First-principles data

PrCo2Ga6 (P4/mmm); DFT-r2SCAN; formation energy -0.31 eV per atom
Ba₅Te₂O₁₁ (C2/m, No. 12); r²SCAN+rVV10; formation energy -2.47 eV per atom
LaCu2Ge2 (I4/mmm); DFT-r2SCAN; formation energy -0.61 eV per atom
Cs3Cu5O4 (C2/m); r²SCAN+rVV10; formation energy -0.95 eV per atom
WLaN₃ (R3c, No. 161); DFT-r2SCAN; formation energy -1.22 eV per atom
Na3TlI4 (I4/mmm); r²SCAN+rVV10; formation energy -1.25 eV per atom
Rh₂SrP₂ (I4/mmm, No. 139); DFT-r2SCAN; formation energy -1.05 eV per atom
Li4Re4O7SeF16 (P1); r²SCAN+rVV10; formation energy -2.38 eV per atom
ZrAu₂K₂Te₄ (C222, No. 21); r²SCAN+rVV10; formation energy -0.83 eV per atom
CsPd3Pb5 (P6/mmm), no spin; r²SCAN+rVV10; formation energy -0.24 eV per atom
Al₆Cu₄ScSi₂H (Imm2, No. 44); DFT-r2SCAN; formation energy -0.10 eV per atom
TlMg (R3̄m, No. 166); DFT-r2SCAN; formation energy 0.03 eV per atom; vs measured: TlMg (Pm-3m): formation enthalpy -12 kcal/mol (298 K)
beta-Li₃PO₄; r²SCAN+rVV10; formation energy -2.62 eV per atom; vs measured: formation enthalpy -2096 kJ/mol (powder, 298.15 K, evaluated thermochemical data)
RhAsO₄ (I4₁md, No. 109); r²SCAN+rVV10; formation energy -1.18 eV per atom
CuAlTe2 (P-4m2); DFT-r2SCAN; formation energy -0.42 eV per atom
Ni₅Pr₄Ba (Cmcm, No. 63); DFT-PBEsol; formation energy -0.21 eV per atom